{"compound": "ordered WS0.75Se1.25", "space_group": "Pm, no. 6", "method": "LDA (VWN)", "theoretical band gap [eV]": 0.8}
{"compound": "Zn2AuPd4Sc", "space_group": "R-3m, no. 166", "method": "DFT-PBE", "theoretical band gap [eV]": 0.0}
{"compound": "Co6FeMn", "space_group": "P4/mmm, no. 123", "system": "ε_biax = +1.6% in the (110) plane, all other strains zero", "method": "DFT-PBE", "remark": "doubtful", "theoretical band gap [eV]": 0.0}
{"compound": "AlSb", "space_group": "F-43m", "method": "HSEsol", "theoretical band gap [eV]": 1.7, "lab value": "band gap 1.68 eV (27 K)"}
{"compound": "TiZrPbCaO6", "space_group": "P4mm, no. 99", "method": "DFT-r2SCAN", "theoretical band gap [eV]": 2.4}
{"compound": "CoP4", "space_group": "Immm, no. 71", "method": "PBE+D3(BJ)", "theoretical band gap [eV]": 0.0}
{"compound": "MoCrO6", "space_group": "P4mm, no. 99", "method": "MS2", "theoretical band gap [eV]": 0.0}
{"compound": "K2SeO", "space_group": "P-6m2, no. 187", "method": "DFT-PBE", "theoretical band gap [eV]": 0.4}
{"compound": "GaP", "method": "revPBE", "theoretical band gap [eV]": 1.7, "lab value": "band gap 2.2 eV"}
{"compound": "Sn2ZnMgO6", "space_group": "Cm, no. 8", "system": "same cell size and shape as ZnCdSn2O6", "method": "DFT-PBE", "theoretical band gap [eV]": 1.5}
{"compound": "GaIn3Se2S2", "space_group": "R3m, no. 160", "system": "under biaxial strain of +1.6% in the (0001) plane", "method": "r2SCAN+D3(BJ)", "theoretical band gap [eV]": 0.7}
{"compound": "GeSi2O6", "space_group": "C2, no. 5", "system": "under biaxial strain of +1.5% in the (001) plane", "method": "DFT-PBE", "theoretical band gap [eV]": 4.5}